Calculated properties

r²SCAN gives the (101̄1) facet of AlMn₂C (space group P6₃/mmc) a surface energy of 1.82 J/m2.
DD-RSH-CAM with spin-orbit coupling predicts that ZnRb₂SiH₆ (space group P6₃mc) has a theoretical excess of the least direct gap over the band gap by DD-RSH-CAM of 0.08 eV.
a fit to the RPA's screening (on r2SCAN's bands) predicts that beta-MgSO₄ has an inverse range of the screening of 1.45 Å⁻¹.
Measurements on RuPSe (P21/c) find a density of 7.14 g/cm³ (arsenopyrite type, 298 K, X-ray density). r²SCAN gives RuPSe (space group P21/c) a density of 7.04 g/cm³, an energy above competing phases of -88 meV/atom and a cohesive energy of 4.77 eV/atom.
r2SCAN+rVV10 gives the (112̄2) facet of Bi₃Sc₅ (space group P6₃/mcm) a surface energy of 1.04 J/m2.
r²SCAN gives the (001) facet of Pt₂Ta (space group Cmcm) a surface energy of 1.96 J/m2.
r²SCAN gives the (001) facet of AuPtIr₃Ta (space group C2/m) a work function of 5.18 eV.
r²SCAN gives La₄C₉ (space group R3c) a formation energy of -0.29 eV/atom.
HSE gives ZnBeS2 (space group I-42d) a theoretical least direct gap of 4.15 eV.
an estimate of Ce³⁺'s light (PBEsol ΔSCF and a learned potential's force constants) gives Ba4Lu3HO7I2 (space group I4mm) an estimated Stokes shift of Ce³⁺ of 0.27 eV and an estimated width of each of Ce³⁺'s two emission bands at 300 K of 258 meV.
HSE gives FeSrO₃ (space group Pm3̄m) a volume of 11.2 Å³/atom.
r²SCAN gives Os₃Mn₂Si (space group Immm) a formation energy of -0.25 eV/atom.
r2SCANh predicts that TlCuZn14S16 (space group I-42m) has a theoretical band gap of 1.69 eV.
r²SCAN gives Ru₃Co₃W₂ (space group Pm) a density of 13.66 g/cm³, a cohesive energy of 6.10 eV/atom and a states at Fermi level of 0.486 per eV per atom.
r2SCAN+rVV10 predicts that In₂RbCsSb₂Te₂ (space group P1̄) has a density of 4.90 g/cm³ and a cohesive energy of 2.85 eV/atom.
r²SCAN predicts that Ta₃Lu₂Ba₆TlO₁₈ (space group I4/m) has a formation energy of -3.22 eV/atom.